DFT results

compound & symmetry & case & method & remark & highest phonon wavenumber at q = 0 (without LO–TO splitting) [1/cm] & experiment \\
\hline
CaSrZr2O6 & Amm2 & - & MACE-MPA-0 (machine-learned potential) & without LO-TO splitting & 776 & - \\
Mg$_{2}$HfSnO$_{6}$ & I4/m & - & MACE-MPA-0 (machine-learned potential) & without LO-TO splitting & 883 & - \\
TiIrCoNi & Pmmm & - & SevenNet-l3i5 (machine-learned potential) & without LO-TO splitting & 241 & - \\
zinc-blende NbN & F-43m & - & LDA & without LO-TO splitting & 468 & - \\
Li$_{3}$Fe$_{3}$PtO$_{8}$ & R$\bar{3}$m & - & PET-OMat-S (machine-learned potential) & not the ground state; without LO-TO splitting & 576 & - \\
hcp Cu & P63/mmc & +2% biaxial strain in the (11-20) plane & MEAM (force field) & without LO-TO splitting & 196 & - \\
AuBr & P4$_{2}$/ncm & - & PBE+D3(BJ) & without LO-TO splitting & 240 & - \\
1T-SnS$_{2}$ & - & (0001)-plane biaxial strain: +1% & vdW-DF-cx & without LO-TO splitting & 324 & unstrained SnS2 (P-3m1): highest zone-centre phonon 339 cm⁻¹ (single crystal, room-temperature far-infrared reflectivity) \\
HfW & Pm-3m & - & PET-OMAD-S (machine-learned potential) & without LO-TO splitting & 165 & - \\
ordered Sn$_{1.5}$Ge$_{0.5}$C & Imm2 & - & PBE & without LO-TO splitting & 617 & - \\
sphalerite-type CdSe & - & - & LDA & without LO-TO splitting & 176 & zone-centre TO phonon 169 cm⁻¹ (zincblende, 300 K) \\
Au2CuIn & Pmmm & - & PBEsol & without LO-TO splitting & 162 & - \\
Na2CO3 & C2/m & +2.4% biaxial strain in the (001) plane, other dimensions held & PBE & without LO-TO splitting & 1381 & Na2CO3 (C2/m): highest zone-centre phonon 1425 cm⁻¹ (film, 80 K, infrared absorption) \\
B2 ZrRu & Pm-3m & +2.4% biaxial strain in the (001) plane, other dimensions held & LDA & without LO-TO splitting & 172 & - \\
half-Heusler LiZnP & - & uniaxial [001] strain of +1% & PBEsol & without LO-TO splitting & 379 & unstrained LiZnP (F-43m): highest zone-centre phonon 363 cm⁻¹ (Raman scattering) \\
Nb$_{3}$VC$_{3}$Si & P3m1 & - & PET-OMAD-S (machine-learned potential) & without LO-TO splitting & 659 & - \\
ordered Sn$_{0.1}$Si$_{0.9}$ & I$\bar{4}$m2 & uniaxial [001] strain of -0.5% & GFN1-xTB (tight binding) & without LO-TO splitting & 460 & - \\
HfGeO$_{4}$ & R$\bar{3}$m & - & SevenNet-l3i5 (machine-learned potential) & without LO-TO splitting & 565 & - \\
MgSc2GeO6 & P21/c & at 10 GPa & PBEsol & without LO-TO splitting & 727 & - \\
Ga$_{2}$CS & R3m & - & PBEsol & without LO-TO splitting & 638 & - \\
TiN & Fm-3m & on the lattice of TiC & PW91 & without LO-TO splitting & 445 & - \\
wurtzite CuH & - & +2% (10$\bar{1}$0) biaxial strain, out-of-plane dimension fixed & CHGNet 0.3.0 (machine-learned potential) & without LO-TO splitting & 1015 & - \\
K3CuCr2O8 & P-3m1 & - & PET-OMat-S+D3(BJ) (machine-learned potential) & without LO-TO splitting & 953 & - \\
ordered Ga$_{0.5}$Al$_{0.5}$N & R3m & (0001)-plane biaxial strain: +2% & LDA & without LO-TO splitting & 710 & - \\
CsRbAgInF6 & F-43m & - & PET-MAD-S 1.6 (machine-learned potential) & without LO-TO splitting & 507 & - \\
CaGaSiH & P3m1 & - & PET-OMAD-S (machine-learned potential) & without LO-TO splitting & 1137 & - \\
Be & P6$_{3}$/mmc & (0001)-plane biaxial strain: +1.6% & AM05 & doubtful; without LO-TO splitting & 796 & - \\
WP & P-6m2 & -1.5% biaxial strain in the (0001) plane & PET-OMat-S (machine-learned potential) & without LO-TO splitting & 394 & - \\
ScGa2Al3N6 & C2/m & - & PBEsol & without LO-TO splitting & 706 & - \\
rock-salt CdTe & Fm-3m & - & LDA & without LO-TO splitting & 95 & CdTe (F-43m): highest zone-centre phonon 141 cm⁻¹ (Raman scattering) \\
alpha-CsCl & Pm$\bar{3}$m & (110)-plane biaxial strain: +0.75% & PBE & without LO-TO splitting & 77 & CsCl (Pm-3m): highest zone-centre phonon 101 cm⁻¹ (film, far-infrared transmission) \\
ordered Sn$_{0.25}$Si$_{0.75}$C & P$\bar{4}$3m & uniaxial [111] strain of -0.5% & GFN1-xTB (tight binding) & without LO-TO splitting & 732 & - \\